First-principles data

Crystal & Space group & Case & Method & Remark & Result & measured \\
\hline
Co2 Ga3 Mn1 & P4/mmm, #123 & - & DFT (PBEsol) & - & elastic constant C13 153.4 GPa; elastic constant C33 190.8 GPa; elastic constant C44 120.8 GPa; largest spin moment on one atom 2.347 μB; Poisson's ratio (Hill average) 0.304; longitudinal speed of sound in a polycrystal 5.621 km/s & - \\
Ca1 S4 Sr3 & P4/mmm, #123 & (100) plane strained biaxially by +3% & DFT (r2SCAN) & - & energy relative to the unstrained cell 15.83 meV/atom; mean in-plane stress, positive in tension 3.050 GPa & - \\
Bi1 In4 Sb3 & I4mm, #107 & - & HSE06+D3(BJ) & - & formation energy -0.01 eV per atom & - \\
H (hydrogen) & Pa-3, #205 & - & rVV10 & without LO-TO splitting & highest zone-center phonon 4333 cm⁻¹ & H2 (P63/mmc): highest zone-centre phonon = 4150 cm⁻¹ (coherent Raman spectroscopy of the Q1(0) vibron) \\
alpha-strontium metasilicate & - & (100) plane strained biaxially by +1.6% & DFT (PBEsol) & - & lowest optical phonon at the zone centre (negative if imaginary) 80.84 cm⁻¹ & - \\
Zr5TaIr2 & P-4m2 & on the lattice of Ti5TaIr2 & DFT (r2SCAN) & - & mean distance to the nearest neighbour 2.566 Å; mean distance from the Zr site to its 14 nearest neighbours 2.917 Å & - \\
Al2 As5 B1 Ga1 In1 & Cm, #8 & (001) plane strained biaxially by +3% & DFT (PBEsol) & - & energy relative to the unstrained cell 14.37 meV/atom; mean in-plane stress, positive in tension 3.426 GPa & - \\
Ir1 Ni4 & I4/m, #87 & - & DFT (r2SCAN) & - & volume 11.4 Å³ per atom & - \\
Cd1 Te8 Zn7 & P3m1, #156 & - & r2SCAN0 & - & calculated smallest direct gap 2.899 eV & - \\
Cs1 La2 Na1 Te4 & P2/m, #10 & - & DFT (PBEsol) & doubtful & electron effective mass 0.52 electron masses & - \\
Hf2 Nb1 Sb1 & P4/mmm, #123 & - & DFT (PBEsol) & - & volume 20.1 Å³ per atom & - \\
zinc-blende ZnSe & F-43m, #216 & uniaxial [001] strain of +3%, laterally clamped & SOGGA & - & energy relative to the unstrained cell 5.087 meV/atom; uniaxial stress, positive in tension 2.614 GPa & - \\
Sr6Al4AsP7 & P1 & - & HISS & doubtful: it includes the strain energy of another functional's geometry & energy of mixing from Sr3Al2P4 and Sr3Al2As4 in the C2/c structure -3.164 meV/atom & - \\
half-Heusler TaFeSb & - & - & MS1 & - & electron effective mass 0.33 electron masses & - \\
Ba1 Ca3 Cl1 Sb1 Te2 & Immm, #71 & - & DFT (PBEsol) & doubtful & electron effective mass 0.33 electron masses & - \\
Ag1 Cu1 O10 Se4 & P-1, #2 & - & rVV10 & - & volume 14.9 Å³ per atom & - \\
CaHfIrAl & F-43m & - & BEEF-vdW & - & lowest optical phonon at the zone centre (negative if imaginary) 121.5 cm⁻¹; onset of strong absorption (10 per μm) 1.630 eV; reflectance at 589 nm 64.81 %; refractive index at 589 nm 5.293; extinction coefficient at 589 nm 4.534; refractive index at 193 nm 1.340 & - \\
Al2 Ru1 W1 & I4/mmm, #139 & - & hybrid DFT (HSE06) & - & density of states within about 0.2 eV of the Fermi level 0.502 states/eV per atom; mean Fermi velocity 7.160 10⁵ m/s & - \\
Mg2 Pd3 Sc1 & P4/mmm, #123 & - & hybrid DFT (HSE06) & - & calculated band gap 0.00 eV & - \\
C1 Ta2 V1 & P6$_{3}$/mmc, #194 & - & SevenNet-0 (machine-learned potential) & - & formation energy -0.29 eV per atom & - \\
Ag2ZnGeSe4 & I-42m & - & B3PW91 & - & calculated smallest direct gap 1.075 eV & - \\
Cu1 Hg1 Na1 S4 Si1 & I-4, #82 & - & HISS & - & volume 21.4 Å³ per atom & - \\
chalcopyrite magnesium silicon nitride & I-42d, #122 & uniaxial strain ∥ [110]: +3% & PET-OMat-S (machine-learned potential) & - & energy relative to the unstrained cell 5.831 meV/atom; uniaxial stress, positive in tension 5.636 GPa & - \\
Y2RhAgAl4 & Amm2 & - & DFT-LDA & doubtful: it includes the strain energy of another functional's geometry & formation energy -0.65 eV per atom & - \\
Al4 Ga1 N5 & I4/m, #87 & uniaxial strain ∥ [001]: +1% & DFT (PBEsol) & - & lowest optical phonon at the zone centre (negative if imaginary) 240.9 cm⁻¹; mean lattice thermal conductivity at 300 K 26.21 W/(m K); lattice thermal conductivity across the c axis at 300 K 26.89 W/(m K); lattice thermal conductivity along the c axis at 300 K 24.86 W/(m K); mean lattice thermal conductivity at 300 K with a single isotope of each element 26.36 W/(m K) & - \\
Cs2CaICl3 & Immm & - & PET-MAD-S 1.6 (machine-learned potential) & - & formation energy -2.33 eV per atom & - \\
V2In & I4/mmm & - & r2SCAN+rVV10 & - & density of states within about 0.2 eV of the Fermi level 0.634 states/eV per atom; mean Fermi velocity 3.799 10⁵ m/s; Drude plasma energy (mean over directions) 4.190 eV; Drude plasma energy (in the basal plane) 4.913 eV; Drude plasma energy (along c) 2.096 eV; resistivity times mean free path, ρλ (mean over directions) 12.17 10⁻¹⁶ Ω m² & - \\
NiAs-type beryllium sulfide & - & - & r2SCAN+D3(BJ) & - & formation energy -0.72 eV per atom & BeS (F-43m): formation enthalpy = -55.8 kcal/mol (298 K) \\
Ca4BaTe5 & I4/mmm & - & DFT (PBEsol) & - & hole mass (harmonic mean over directions) 0.315 m_e; shear modulus (Hill average) 22.55 GPa; Young's modulus (Hill average) 56.46 GPa; elastic constant C11 65.63 GPa; elastic constant C12 34.93 GPa & - \\
Mn2FeNi & Pmm2 & at 4 GPa & SG4 & - & lowest optical phonon at the zone centre (negative if imaginary) 150.6 cm⁻¹ & - \\
ZnMoO$_{4}$ (zinc molybdate) & I4$_{1}$/a, #88 & - & DFT (PBEsol) & - & electron effective mass 1.02 electron masses & - \\
C1 Pb5 Si1 Sn1 & I-4, #82 & - & SOGGA & - & density of states within about 0.4 eV of the Fermi level 0.290 states/eV per atom & - \\